Computed values

Crystal; Symmetry; Case; measured; Functional; Remark; Result
Al2AsSb; P-4m2; -; -; DFT-LDA; -; "hole mass (harmonic mean over directions) 0.192 m_e; shear modulus (Hill average) 34.95 GPa; Young's modulus (Hill average) 88.91 GPa; elastic constant C11 118.6 GPa; elastic constant C12 27.47 GPa"
GdYSi₄; I-4m2; -; -; DFT (PBEsol); -; magnetic moment 1.13 μB/atom
HfTaB₂; P4/mmm; -; -; WC; -; volume 12.8 Å³/atom
PtNi₂GaAl₂; Cmmm; -; -; DFT (PBEsol); -; density of states at the Fermi level 0.378 states/eV per atom
antifluorite magnesium germanide; -; -; shear modulus 46.9 GPa (single crystal, isotropic average of measured single-crystal elastic constants), C11 117.9 GPa, C12 23 GPa, C44 46.5 GPa (sound velocities); r2SCAN meta-GGA; -; "shear modulus (Hill average) 49.58 GPa; Young's modulus (Hill average) 114.7 GPa; elastic constant C11 124.2 GPa; elastic constant C12 21.50 GPa; elastic constant C44 48.43 GPa"
NiHfF₆; Fm-3m; -; -; DFT (PBE); -; bulk modulus 86 GPa
NbV4Si3; I4/mcm; +1.2% biaxial strain in the (001) plane; -; r2SCAN meta-GGA; doubtful; energy relative to the unstrained cell 5.458 meV/atom
CoCuSi₂; Pmc2₁; +2% biaxial strain in the (001) plane; -; MACE-MPA-0 (machine-learned potential); -; "energy relative to the unstrained cell 5.354 meV/atom; mean in-plane stress, positive in tension 3.324 GPa"
BaSr₂Zr₃O₉; Cmmm; -; -; MACE-MPA-0 (machine-learned potential); without LO-TO splitting; highest zone-center phonon 781 cm-1
GePb₃C₃Sn; Pmm2; -; -; rSCAN; -; volume 20.9 Å³/atom
In₅AlP₄As₂; P3m1; -; -; GFN1-xTB (tight binding); -; bulk modulus 64 GPa
TiSn2PtS8; P2/m; -1.5% uniaxial strain along [100]; -; PBE+D3(BJ); -; theoretical band gap 0.00 eV
RbMg₄ScAs₄; P2/m; +3% biaxial strain in the (001) plane, other dimensions held; -; DFT (PBE); doubtful; electron effective mass 0.44 m_e
ordered W₀.₅Mo₀.₅N; P3m1; -; -; PET-OMat-S (machine-learned potential); -; "elastic constant C44 208.8 GPa; Poisson's ratio (Hill average) 0.264; longitudinal speed of sound in a polycrystal 7.153 km/s; transverse speed of sound in a polycrystal 4.051 km/s; elastic Debye temperature 618.5 K"
Rb₂AgInF₆; Fm-3m; -; -; optB88-vdW; -; electron effective mass 0.45 m_e
ordered In₀.₅Al₀.₅N; P3m1; -; -; WC; -; formation energy -0.62 eV/atom
InGaAl₂N₄; P3m1; -; -; DFT (PBE); -; "lattice constant a 3.251 Å; lattice constant c 10.66 Å; density 5.010 g/cm³; mean distance to the nearest neighbour 1.942 Å; shortest distance from Ga to its first shell of neighbours 1.973 Å; longest distance from Ga to its first shell of neighbours 1.988 Å"
silica; C2; -; SiO2 (P3221): volume 12.58 Å³/atom (298 K, diffraction); DFT (PBE); -; volume 17.5 Å³/atom
ilmenite-type magnesium metastannate; R-3; -; -; r2SCAN meta-GGA; -; volume 11.3 Å³/atom
PbSnS₃; R3m; -; -; r²SCAN+rVV10; -; volume 25.0 Å³/atom
Dy₂Co₇BC₂; P6/mmm; -; -; DFT (PBE); -; formation energy -0.25 eV/atom
KBe₂BO₃F₂; R32; -; -; AM05; -; electron effective mass 0.59 m_e
AlAs; Pa-3; -; "AlAs (F-43m): longitudinal speed of sound 5.7 km/s (approximate, derived from GaAs/AlAs superlattice line frequencies with elastic model, along growth axis, Raman folded acoustic phonons); AlAs (sphalerite, F-43m): Debye temperature 417 K; AlAs (zincblende, F-43m): Knoop hardness 505 kgf/mm² (300 K)"; GFN1-xTB (tight binding); -; "Vickers hardness (empirical estimate) 5.368 GPa; longitudinal speed of sound in a polycrystal 5.122 km/s; transverse speed of sound in a polycrystal 2.854 km/s; elastic Debye temperature 352.2 K"
Cd₂ZnTe₃; I-4m2; -1% biaxial strain in the (001) plane; -; DFT (PBE); -; volume 33.3 Å³/atom
NiCo3Si8; Cmmm; -; -; r2SCAN meta-GGA; -; density of states within about 0.4 eV of the Fermi level 0.249 states/eV per atom
WMoS₂Se₂; P3m1; at 2 GPa; -; PBE+D3(BJ); -; "lattice constant a 3.193 Å; lattice constant c 24.34 Å; density 7.754 g/cm³; mean distance to the nearest neighbour 2.451 Å; shortest distance from W to its first shell of neighbours 2.405 Å; longest distance from W to its first shell of neighbours 2.525 Å"
Y2GeHfO7; Cm; -; -; MACE-MPA-0 (machine-learned potential); -; formation energy -3.21 eV/atom
ordered Hf₀.₅Zr₀.₅O₂; P2₁; +2.4% biaxial strain in the (010) plane; -; SevenNet-l3i5 (machine-learned potential); -; volume 12.3 Å³/atom
rhombohedral molybdenum disulfide; -; at 1 GPa; MoS2 (R3m) at ambient pressure: volume 17.73 Å³/atom (diffraction); GFN1-xTB (tight binding); doubtful: it relaxed to a cell whose proportions differ from the given one's by over 8%; volume 17.5 Å³/atom
Cd2HgSe3; P3m1; -; -; PET-MAD-S 1.6 (machine-learned potential); -; volume 29.2 Å³/atom
MgSr₂TeO₆; P4/mmm; at 4 GPa; -; r2SCAN meta-GGA; -; volume 12.5 Å³/atom
SrAgAs; P6₃/mmc; -; volume 24.55 Å³/atom (diffraction); CHGNet 0.3.0 (machine-learned potential); -; volume 25.3 Å³/atom